DFT results

1. Mg2C3 (space group C2/m), Ge incorporated on the C sublattice (5-fold site), 1/24 substitution: r2SCAN lattice parameter a 4.871 Å, b 4.754 Å, cell length c 5.083 Å, average distance from the dopant atom to the nearest neighboring atom 1.826 Å, volume change per atom 5.035 %
2. γ-TeO2 (space group P212121), Bi substituting for Te, 1 in 8: r2SCAN lattice parameter a 4.397 Å, b 5.073 Å, cell length c 8.650 Å, mean distance between the dopant and its 4 nearest neighbours 2.224 Å, volume change per atom 1.460 %
3. Zn3Cd2Mg3S8 (space group Pm), In incorporated on the Mg sublattice (site 3 of 3), 1/6 substitution: r2SCAN lattice parameter a 6.913 Å, b 3.981 Å, cell length c 13.12 Å, mean distance between the dopant and its 4 nearest neighbours 2.609 Å, volume change per atom 1.875 %
4. Hg4Pd3 (space group Immm): r2SCAN lattice parameter a 3.044 Å, b 3.723 Å, cell length c 22.93 Å, ρ_calc 14.34 g/cc, mean nearest-neighbor separation 2.866 Å, average distance from Hg to its 12 nearest neighbors 3.015 Å
5. AgAuS4 (space group P2/c), Se incorporated on the S sublattice (site 1 of 2), 1/16 substitution: r2SCAN lattice parameter a 8.068 Å, b 4.258 Å, cell length c 8.694 Å, average distance from the dopant atom to the nearest neighboring atom 2.220 Å, volume change per atom 0.982 %
6. Mg5Se4Te (space group I4/m): HSE06 lattice parameter a 8.778 Å, cell length c 5.571 Å, ρ_calc 4.372 g/cc, mean nearest-neighbor separation 2.683 Å, average distance from Se to its 6 nearest neighbors 2.759 Å
7. AlSc3O6 (space group C2/m), Ti incorporated on the Sc sublattice (5-fold site), 1/12 substitution: HSE06 lattice parameter a 9.154 Å, b 5.345 Å, cell length c 5.071 Å, mean distance between the dopant and its 5 nearest neighbours 2.061 Å, volume change per atom 0.143 %
8. HfS3 (space group P21/m), C incorporated on the S sublattice (site 2 of 3), 1/24 substitution: r2SCAN+rVV10 lattice parameter a 5.077 Å, b 3.628 Å, cell length c 8.964 Å, average distance from the dopant atom to the nearest neighboring atom 1.696 Å, volume change per atom 0.221 %
9. V5S8 (space group C2/m), P incorporated on the vanadium sublattice (site 1 of 3), 5% P substitution: r2SCAN lattice parameter a 11.37 Å, b 6.870 Å, cell length c 8.054 Å, mean distance between the dopant and its 6 nearest neighbours 2.475 Å, volume change per atom 4.162 %
10. AlCoMn2 (space group F-43m), Pb incorporated on the Al sublattice, 1/8 substitution: r2SCAN (remark: doubtful: the run may have ended in a false, metastable or unconverged electronic or spin state) lattice parameter a 5.958 Å, mean distance between the dopant and its 8 nearest neighbours 2.680 Å, volume change per atom 2.629 %
11. TaS2 (space group R-3m), O substituting for S, 12.5% O: r2SCAN+D3(BJ) lattice parameter a 3.313 Å, cell length c 18.19 Å, mean distance between the dopant and its 3 nearest neighbours 2.073 Å, volume change per atom -2.676 %
12. CrRbC2O6 (space group R-3), B incorporated on the C sublattice, 1/8 substitution: HSE06 lattice parameter a 4.821 Å, cell length c 19.27 Å, mean distance between the dopant and its 3 nearest neighbours 1.352 Å, volume change per atom 0.375 %
13. TiS2 (space group I41/amd), Zr substituting for Ti, 1 in 8: r2SCAN lattice parameter a 7.009 Å, cell length c 9.865 Å, mean distance between the dopant and its 6 nearest neighbours 2.546 Å, volume change per atom 2.618 %
14. Pt2Mg (space group I41/amd), Pb incorporated on the Mg sublattice, 1/8 substitution: r2SCAN lattice parameter a 3.953 Å, cell length c 24.11 Å, mean distance between the dopant and its 12 nearest neighbours 2.866 Å, volume change per atom 2.099 %
15. CdYbNa2Sb2 (space group Pmc21), In incorporated on the Cd sublattice, 1/4 substitution: PBEsol lattice parameter a 4.642 Å, b 9.214 Å, mean distance between the dopant and its 4 nearest neighbours 2.944 Å, volume change per atom 0.539 %
16. Rh6MnCr (space group P4/mmm): PBEsol lattice parameter a 5.291 Å, cell length c 3.739 Å
17. Ni2PdPt2Fe5 (space group P4/mmm), Co incorporated on the Pt sublattice, 12.5% Co substitution: r2SCAN lattice parameter a 2.662 Å, cell length c 17.96 Å, mean distance between the dopant and its 12 nearest neighbours 2.622 Å, volume change per atom -1.030 %
18. MgGdAg (space group P31m), Hf substituting for Gd, 1 in 9: PBEsol (remark: not the ground state) lattice parameter a 7.580 Å, cell length c 4.118 Å, mean distance between the dopant and its 11 nearest neighbours 3.153 Å, volume change per atom -2.067 %
19. Ta6Mg3O11 (space group P-3m1), Br incorporated on the O sublattice (next to 4 Ta), 1/22 substitution: r2SCAN lattice parameter a 6.151 Å, cell length c 7.497 Å, mean distance between the dopant and its 4 nearest neighbours 2.492 Å, volume change per atom 3.066 %
20. ZnKP (space group P-6m2), Hg incorporated on the Zn sublattice, 4.17% Hg substitution: HSE06 lattice parameter a 4.094 Å, cell length c 5.157 Å, mean distance between the dopant and its 3 nearest neighbours 2.501 Å, volume change per atom 0.586 %
21. OsK2Cs2O4 (space group C2/m), Sb incorporated on the Os sublattice, 1/4 substitution: r2SCAN lattice parameter a 9.410 Å, b 6.490 Å, cell length c 6.815 Å, mean distance between the dopant and its 4 nearest neighbours 2.009 Å, volume change per atom 2.111 %
22. Sc3YMg3, (0001)-cut slab, thickness t ≈ 13 Å (ordered-cell indices): PBEsol lattice parameter a 8.665 Å, mean nearest-neighbor separation 3.155 Å, height difference Δz between the highest and lowest atoms 10.70 Å
23. V2Fe2PtNi3 (space group I4mm): PBEsol lattice parameter a 3.577 Å, cell length c 14.66 Å, ρ_calc 10.35 g/cc, mean nearest-neighbor separation 2.508 Å, average distance from Fe to its 12 nearest neighbors 2.537 Å
24. ZnNiY2 (space group Fm-3m), Cu incorporated on the Ni sublattice, 1/8 substitution: r2SCAN lattice parameter a 6.941 Å, mean distance between the dopant and its 8 nearest neighbours 3.037 Å, volume change per atom 0.517 %
25. W3La2O12 (space group C2/c): r2SCAN lattice parameter a 7.924 Å, b 11.84 Å, cell length c 11.72 Å, ρ_calc 6.547 g/cc, mean nearest-neighbor separation 1.878 Å, angle β between the conventional lattice vectors a and c 109.6 ° [measured: a = 7.871, b = 11.828, c = 11.643 Å (powder XRD, on the paper's own axes), density 6570 kg/m³]
26. MgZn2Te3 (space group P21), Al substituting for Mg, 1 in 4: r2SCAN lattice parameter a 6.274 Å, b 6.271 Å, cell length c 9.747 Å, mean distance between the dopant and its 4 nearest neighbours 2.702 Å, volume change per atom 0.005 %
27. Au3Pd4Ti4 (space group I4/mmm): r2SCAN lattice parameter a 3.333 Å, cell length c 31.63 Å, ρ_calc 11.42 g/cc, mean nearest-neighbor separation 2.693 Å, min. internuclear distance 2.652 Å
28. AuBa2N (space group R3m): r2SCAN lattice parameter a 4.047 Å, cell length c 23.79 Å, ρ_calc 7.169 g/cc, mean nearest-neighbor separation 2.929 Å, min. internuclear distance 2.772 Å
29. rock-salt InP (space group Fm-3m), N incorporated on the P sublattice, 1/16 substitution: r2SCAN lattice parameter a 5.473 Å, mean distance between the dopant and its 6 nearest neighbours 2.605 Å, volume change per atom -1.049 %
30. CoMnTiGe (space group F-43m), Ga incorporated on the Ge sublattice, 1/8 substitution: r2SCAN lattice parameter a 5.776 Å, mean distance between the dopant and its 8 nearest neighbours 2.513 Å, volume change per atom 0.234 %
31. 2H-MoTe2 (space group P63/mmc), Mn incorporated on the Mo sublattice, 1/8 substitution: r2SCAN+rVV10 lattice parameter a 3.560 Å, cell length c 14.10 Å, mean distance between the dopant and its 6 nearest neighbours 2.690 Å, volume change per atom 0.530 %
32. EuF3 (space group Pnma): PBEsol lattice parameter a 6.591 Å, b 6.993 Å, cell length c 4.356 Å, ρ_calc 6.913 g/cc, mean nearest-neighbor separation 2.336 Å, min. internuclear distance 2.333 Å [measured: a = 6.623, b = 7.018, c = 4.396 Å (293 K, X-ray diffraction, on the paper's own axes), density 6.78 g/cm³ (293 K)]